First-principles data

monoclinic K₃Fe₄Ni₂As₆ in C2/m | r²SCAN | V/N: 20.7 Å3/atom
trigonal K₂Ni₂F₉ in P3̄m1 | r²SCAN+U | crystallographic density Dx: 3.39 g cm⁻³ | energy relative to competing phases: 112 meV/atom
TlMnO2 in P-1 | r²SCAN+U+rVV10 | largest atomic magnetic moment: 3.29 μ_B | magnetization: 0.00 T | energy advantage of parallel spin alignment over the best alternative arrangement: -41 meV per magnetic atom
hexagonal YNb₃O₆ in P6₃22 | GGA-PBE | formation energy from the elements: -2.74 eV/atom
vacancy-ordered double perovskite Rb₂GeCl₆ in Fm3̄m | GGA-PBE | V/N: 29.8 Å3/atom
orthorhombic LuMn₆Al₆ in Imm2 | r²SCAN | magnetic moment per atom: 0.00 μB/atom
cubic CsLi₃TiS₄ in P4̄3m | r²SCANh | formation energy from the elements: -1.55 eV/atom
cubic Li₂NdSn in Fm3̄m | r²SCAN (remark: 4f moments left out) | magnetic moment per atom: 0.00 μB/atom
SrGa2Se4 in I-4 | rev-vdW-DF2 | magnetic moment per atom: 0.00 μB/atom
LiCoGeO4 in P4122 | r²SCAN+U | formation energy from the elements: -1.85 eV/atom
tetragonal AgBiCl₄ in I4₁/a | r²SCAN+rVV10 | calculated bandgap energy: 2.68 eV
Ba5Re3O15Cl in P63cm | HSE | formation energy from the elements: -2.38 eV/atom
KTaB2O6 in Cm | r²SCAN | V/N: 13.8 Å3/atom
Li2SnSe3 in P-31m | r²SCAN+rVV10 | crystallographic density Dx: 4.95 g cm⁻³ | energy relative to competing phases: 26 meV/atom | cohesive energy of the solid: 3.39 eV/atom; vs experiment: Li2SnSe3 (monoclinic): density 4.078 g/cm³ (single crystal, calculated from X-ray cell)
ScI3 in R-3 | r²SCAN+rVV10 | crystallographic density Dx: 4.66 g cm⁻³ | cohesive energy of the solid: 3.58 eV/atom; vs experiment: density 4.7 g/cm³, cohesive energy 3.23 eV per atom (heats of formation)
monoclinic CoSO₄·H₂O in C2/c, transition: Néel | r²SCAN+U fit to orders, Monte Carlo | Néel temperature TN from a fit to the energies of magnetic orderings: 17 K
Eu3Au2Zn2Sb4 in P-3m1 | r²SCAN+rVV10 | bulk modulus B: 56 GPa
RbSrBi in R-3m | r²SCAN | formation energy from the elements: -0.84 eV/atom
MgZn2-type CrBe₂ | r²SCAN | bulk modulus B: 123 GPa
monoclinic OsO₂F in P2₁/c | r²SCAN+rVV10 | largest atomic magnetic moment: 0.82 μ_B | magnetization: 0.00 T | energy advantage of parallel spin alignment over the best alternative arrangement: -127 meV per magnetic atom
orthorhombic Ti₂SnSb₃ in Cmcm | r²SCAN | formation energy from the elements: -0.36 eV/atom
orthorhombic MnFeCo in Pnma | r²SCAN | V/N: 12.2 Å3/atom
Rb2LiYF6 in Fm-3m | HSE | calculated bandgap energy: 9.34 eV
tetragonal ScZr₂Sb in P4₂/mmc | r²SCAN | bulk modulus B: 96 GPa
orthorhombic LuThRh in Pnma | r²SCAN | formation energy from the elements: -0.67 eV/atom
hexagonal LiInSn in P6₃mc | HSE | calculated bandgap energy: 0.00 eV
Mg(OH)2 in Pmn21 | GGA-PBE | V/N: 8.0 Å3/atom; vs experiment: Mg(OH)2 (P-3m1): volume 8.15 Å³/atom (diffraction)
orthorhombic NiAsP in Pmn2₁ | GGA-PBE | magnetic moment per atom: 0.00 μB/atom
orthorhombic YScPd in Pnma | GGA-PBEsol | crystallographic density Dx: 6.03 g cm⁻³ | DOS(EF): 1.05 per eV per atom
rhombohedral W₂Re₂C₃ in R3̄m | r²SCAN | bulk modulus B: 409 GPa
rhombohedral CdHfO₃ in R32 | r²SCAN | formation energy from the elements: -2.72 eV/atom
hexagonal Li₃La₃TlIn₂ in P6̄2m | r²SCAN | crystallographic density Dx: 5.80 g cm⁻³ | energy relative to competing phases: 34 meV/atom | cohesive energy of the solid: 3.03 eV/atom | DOS(EF): 1.04 per eV per atom